Calculated properties

PBE predicts that LaYNiZn3 in Cm has a heat of formation of -0.4 eV atom⁻¹.
r2SCAN+rVV10 predicts that orthorhombic AgK3S2 in No. 72 has a net magnetic moment μ of 0.0 Bohr magnetons per atom.
r2SCAN+U gives La2MnTiO6 in Fm-3m a net magnetic moment μ of 0.0 Bohr magnetons per atom.
Experimentally, PbBr2 (Pnma) has a cohesive energy of 167.6 kcal/mol (298 K). Experimentally, PbBr2 (orthorhombic, Pnma) has a density of 6.69 g/cm³ (298 K). PBE gives orthorhombic lead bromide in No. 64 a density of 4.77 g/cm³, a decomposition energy (negative if stable) of -569 meV per atom and a cohesive energy of 2.84 eV atom⁻¹.
Experiment gives Ta2Si (I4/mcm) a formation enthalpy of -30 kcal/mol (298 K). PBE predicts that tetragonal ditantalum silicide in No. 140 has a heat of formation of -0.6 eV atom⁻¹.
PBE gives Ti4AuZn3 in Im-3m a density of 7.52 g/cm³, a decomposition energy (negative if stable) of 83 meV per atom, a cohesive energy of 3.64 eV atom⁻¹ and a total DOS at the Fermi energy of 1.19 per eV per atom.
r2SCAN+U gives rhombohedral MgCeF6 in No. 148 a shear modulus of 17.4 GPa and a Young's modulus of 31 GPa.
As measured, PbTh (I41/amd) has a volume of 29.15 Å³/atom (diffraction). r2SCAN gives trigonal PbTh in No. 149 a cell volume per atom of 31 Å³/atom.
r2SCAN+rVV10 gives monoclinic Y4Ca3Te5Br8 in No. 12 a theoretical difference between the minimum direct gap and the fundamental band gap of the freestanding monolayer of 0.00 eV, an IP of the freestanding monolayer of 5.49 eV, a vacuum level offset ΔE_vac between the two sides of an isolated layer of 0.00 eV, a theoretical Eg(monolayer) − Eg(bulk) of 0.05 eV and a net magnetic moment per unit area of a freestanding monolayer of 0 μB per nm².
r2SCAN gives tetragonal AlRbSiS4 in No. 82 a density of 2.33 g/cm³, a decomposition energy (negative if stable) of -31 meV per atom and a cohesive energy of 4.22 eV atom⁻¹.
r2SCAN predicts that trigonal Y2RbSbSe2 in No. 164 has a net magnetic moment μ of 0.0 Bohr magnetons per atom.
r2SCAN+U gives FeTi2O6 in Fddd a maximum atomic magnetic moment μ_max of 3.35 Bohr magnetons, a magnetization of 0.00 T and an energy advantage of parallel spin alignment over the best alternative arrangement of -7.9 meV per magnetic atom.